DFT results

crystal; symmetry; experimental value; functional; remark; result
Fe7Sb10O18Cl8; No. 2; -; r2SCAN+U+rVV10; -; "first-order pressure coefficient of the electronic gap -51.5 meV/GPa; calculated ∂Eg/∂(ln V) 1.58 eV; calculated derivative of the smallest direct gap with respect to ln V 1.53 eV; d(log moment)/d(log volume) 0.02; B 30.7 GPa"
samarium silver sulfide (SmAgS2); No. 96; -; DFT-r2SCAN; 4f levels left out; "first-order pressure coefficient of the electronic gap -119 meV/GPa; calculated ∂Eg/∂(ln V) 5.39 eV; calculated derivative of the smallest direct gap with respect to ln V 5.23 eV; B 45.2 GPa"
vanadium oxide (V6O11); No. 2; -; r2SCAN+U; -; "first-order pressure coefficient of the electronic gap -17.4 meV/GPa; calculated ∂Eg/∂(ln V) 3.44 eV; calculated derivative of the smallest direct gap with respect to ln V 3.65 eV; d(log moment)/d(log volume) 0.27; B 197 GPa"
strontium zinc cobalt fluoride (SrZnCoF6); No. 163; -; r2SCAN+U; -; "first-order pressure coefficient of the electronic gap -4.5 meV/GPa; calculated ∂Eg/∂(ln V) 0.34 eV; calculated derivative of the smallest direct gap with respect to ln V 0.31 eV; d(log moment)/d(log volume) -0.01; B 74.0 GPa"
Ba3TeO6; No. 14; -; DFT-r2SCAN; -; "first-order pressure coefficient of the electronic gap 42.4 meV/GPa; calculated ∂Eg/∂(ln V) -4.21 eV; calculated derivative of the smallest direct gap with respect to ln V -5.53 eV; B 99.4 GPa"
SrFe2OSe2; No. 59; -; DFT-r2SCAN; -; "first-order pressure coefficient of the electronic gap -32.8 meV/GPa; calculated ∂Eg/∂(ln V) 1.71 eV; calculated derivative of the smallest direct gap with respect to ln V 1.32 eV; d(log moment)/d(log volume) 0.19; B 52.0 GPa"
indium selenide (In2Se3); No. 9; In2Se3 (beta' (monoclinic, layered), C2/m): bulk modulus 41.7 GPa (powder, synchrotron XRD in diamond anvil cell); r2SCAN+rVV10; -; "first-order pressure coefficient of the electronic gap -15.1 meV/GPa; calculated ∂Eg/∂(ln V) 0.42 eV; calculated derivative of the smallest direct gap with respect to ln V 0.42 eV; B 28.0 GPa"
NiPdGaF6; C2/c; -; r2SCAN+U; -; "first-order pressure coefficient of the electronic gap -23.6 meV/GPa; calculated ∂Eg/∂(ln V) 1.13 eV; calculated derivative of the smallest direct gap with respect to ln V 0.94 eV; d(log moment)/d(log volume) 0.06; B 48.1 GPa"
Sr6CdHf(BO3)6; R-3; -; DFT-r2SCAN; -; "first-order pressure coefficient of the electronic gap 97.4 meV/GPa; calculated ∂Eg/∂(ln V) -7.49 eV; calculated derivative of the smallest direct gap with respect to ln V -8.30 eV; B 76.8 GPa"
BaTa2O6; C2/m; -; DFT-r2SCAN; -; "first-order pressure coefficient of the electronic gap -7.7 meV/GPa; calculated ∂Eg/∂(ln V) 0.68 eV; calculated derivative of the smallest direct gap with respect to ln V -0.13 eV; B 88.3 GPa"
C20H18N4NiO6; No. 2; -; r2SCAN+rVV10; -; "first-order pressure coefficient of the electronic gap -94.4 meV/GPa; calculated ∂Eg/∂(ln V) 1.85 eV; calculated derivative of the smallest direct gap with respect to ln V 1.66 eV; B 19.6 GPa"
cesium manganese chloride (CsMnCl3); No. 166; -; r2SCAN+U+rVV10; -; "first-order pressure coefficient of the electronic gap -48.4 meV/GPa; calculated ∂Eg/∂(ln V) 1.19 eV; calculated derivative of the smallest direct gap with respect to ln V 1.19 eV; d(log moment)/d(log volume) 0.07; B 24.6 GPa"